Si (P-3m1): calculated and measured properties

### Volume
| source | value | notes |
|---|---|---|
| measured | 23.58 Å³/atom | diffraction |
| DFT (r2SCAN) | 21.53 Å³/atom | calculated |